When the (112̄0) face of hexagonal GaP (3.8 Å film) is calculated with HSE06@PBE, the computed smallest direct gap is 2.765 eV. Experiment gives GaP (P63mc) a band gap of 2.19 eV (nanostructure, film, 10 K, photoluminescence excitation).
We ran rev-vdW-DF2 on a 2D form of monoclinic HfPtSe₃Te (space group Pm) (1 layer) (remark: doubtful) and found that its workfunction is 4.97 eV.
We ran DFT-PBE on Sb substituting for Ge (next to 1 Ge and 3 Sn) in SnSi2Ge3 (space group P3m1) (1 in 12) and found that its ΔE_sub is 0.67 eV.
We ran PBE+D3(BJ) on a neutral S-on-Sn antisite (site 2 of 2) in HfTiSn2S8 (space group P3m1) (36-atom cell) and found that its mean radial shift ⟨Δr⟩ of the defect's first neighbours (negative if inward) is -0.114 Å and its largest host-atom relaxation distance is 0.117 Å.
When a 2D form of monoclinic ZrSnS₂Se₂ (space group P2/m) (2 layers) is calculated with DFT (LDA) (remark: doubtful), the near-Fermi-level density of states (DOS, window half-width ≈ 0.2 eV) is 0.196 states/eV per atom.
When a neutral vacancy on the Al sublattice (site 1 of 3) in monoclinic ScGa₂Al₃N₆ (space group Cm) (36-atom cell) is calculated with DFT-PBEsol, the total spin magnetic moment of the cell is 3 μ_B and the maximum local spin moment is 0.518 μ_B.
When the (110) surface of In (space group I4/mmm) (4.9 Å film) is calculated with DFT (LDA), the surface formation energy is 0.62 J/m2. Experimentally, In (I4/mmm) has a mean surface energy of 0.63 J/m² (generally measured just below the melting point).
When a 2D form of Hf₂Se₃S is calculated with TPSS, the E_vac − E_VBM is 5.79 eV.
We ran DFT-PBE on a 2D form of PdTa₂S₄Se₂ (remark: doubtful) and found that its workfunction is 5.29 eV.
We ran DFT-PBE on a neutral Nb-on-W antisite defect in tetragonal Nb₂WCrN₂ (space group P4mm) (24-atom cell, from the pure elements) and found that its ΔEf is -0.18 eV.
When the (010) face of monoclinic GaAlSe₃ (space group Cc) (13.7 Å film) is calculated with PET-OMat-S (machine-learned potential), the surface formation energy is 0.33 J/m2.
We ran DFT (LDA) on tetragonal Bi₂GaAlSb₄ (space group I4̄2m) and found that its computed bandgap is 0.00 eV.
We ran PBE+D3(BJ) on monoclinic ZrMo₂S₆ (space group Cm) and found that its mean atomic volume is 18.3 Å³/atom.
We ran DFT-HSE06 on Ga incorporated on the Pb sublattice in orthorhombic PbSbO₂Cl (space group Cmcm) (1 in 6) and found that its computed ε(lowest unoccupied) − ε(highest occupied) is 1.651 eV, its total spin magnetic moment of the cell is 1 μ_B and its maximum local spin moment is 0.200 μ_B.
We ran PBE+SOC on a (001)-cut slab of IrCoSi₂ (about 9 Å thick, with Pt for the outermost Ir) and found that its near-Fermi-level density of states (DOS, window half-width ≈ 0.2 eV) is 0.425 states/eV per atom.
We ran DFT-PBEsol on P incorporated on the Ge sublattice (site 2 of 6) in triclinic Sn₂Ge₃Si₃ (space group P1) (1 in 12) and found that its near-Fermi-level density of states (DOS, window half-width ≈ 0.4 eV) is 0.129 states/eV per atom.